Simulation summary

ordered Cd0.25Zn0.75O [Cm] was studied in PBE0@PBE, where its computed band gap equals 2.7 eV. When Cd0.25Zn0.75O (alloy, P63mc) is measured, the band gap is 2.46 eV (film, near-band-edge luminescence).
Within HSE06@PBE, TaSbO5 [I4mm] (at 7.5 GPa) is found to have a computed band gap of 4.0 eV.
Pd3Ni3Si2 [Pmmm] was studied in DFT (PBEsol), where its computed band gap equals 0.0 eV.
Within DFT (PBEsol), MoMn5Ir2 [Amm2] is found to have a computed band gap of 0.0 eV.
Within MS2, AlAg [R-3m] is found to have a computed band gap of 0.0 eV.
cubic strontium zirconate [Pm-3m] was studied in GW (G₀W₀@PBE), where its computed band gap equals 5.0 eV.
Within DFT (PBE), orthorhombic TiNiSi (+3% biaxial strain parallel to (100)) is found to have a computed band gap of 0.0 eV.
Within revPBE, tetragonal lead titanate [P4mm] is found to have a computed band gap of 2.1 eV.